compound	space group	case	theory	remark	result	expt.
orthorhombic SnPb3Se4	Cmmm	+1.5% biaxial strain in the (001) plane	GGA-PBE	-	energy relative to the unstrained structure 3.074 meV/atom; mean in-plane normal stress in the tension-positive convention 1.216 GPa	-
In6GaAlN8	P3m1	-4.5% uniaxial strain along [0001], other dimensions held	HSE06@PBE	-	calculated lowest direct bandgap 1.562 eV	-
hexagonal W3Co3Ge2Si	P-6	-	MACE-MPA-0 (machine-learned potential)	-	average volume per atom 13.0 A^3/atom	-
GaNbC2	P63mc	-	PET-OMAD-S (machine-learned potential)	-	elastic modulus C44 43.12 GPa; Voigt-Reuss-Hill Poisson ratio ν_VRH 0.340; v_L (polycrystal) 6.378 km/s; polycrystalline transverse sound velocity 3.140 km/s; θ_D from the mean sound velocity 442.6 K	-
MnGeO3 ilmenite	-	-1.2% uniaxial strain along [0001]	r²SCAN	-	lattice constant a 5.031 Å; lattice constant c 14.20 Å; ρ_calc 5.621 g/cm³; mean distance to the closest neighbouring atom 1.917 Å; shortest bond length from O to its first coordination sphere 1.877 Å; d_max from O to its first coordination shell 2.080 Å	unstrained MnGeO3 (R-3): a = 5.015, c = 14.324 Å (X-ray diffraction); unstrained MnGeO3 (orthopyroxene (enstatite type), Pbca): density 4.777 g/cm³ (X-ray lattice constants)
Ir4InAlB4	C2/m	-	PET-MAD-S 1.6 (machine-learned potential)	doubtful: it relaxed to a cell whose proportions differ from the given one's by over 8%	average volume per atom 12.0 A^3/atom	-
monoclinic Cd4SSeTe2	Pm	at 0.5 GPa	PW91	doubtful	orientationally averaged effective hole mass (harmonic average) 0.456 m0	-
Li2ZnO4	I41/amd	-	GGA-PBEsol	without LO-TO splitting	highest phonon wavenumber at q = 0 (without LO–TO splitting) 549 cm⁻¹	-
orthorhombic ZrMo3Fe3Ge6	Cmm2	+3.6% shear strain between [010] and [100]	GGA-PBE	not the ground state	DOS within ~0.4 eV of E_F 0.636 states/eV per atom; spin polarisation in the vicinity of the Fermi level -21.66 %; maximum local spin moment 2.230 μB; energy relative to the unstrained structure 5.866 meV/atom; shear stress σ_s 3.334 GPa	-
tetragonal Ge2ZrTiO6	P4/mmm	-	r²SCAN	doubtful	orientationally averaged effective hole mass (harmonic average) 1.586 m0	-
rhombohedral PtCoOSe	R3m	-	PW91	-	calculated E_g 0.00 eV	-
monoclinic ZrWTe4	P2/m	-	rev-vdW-DF2	-	DOS within ~0.2 eV of E_F 0.662 states/eV per atom	-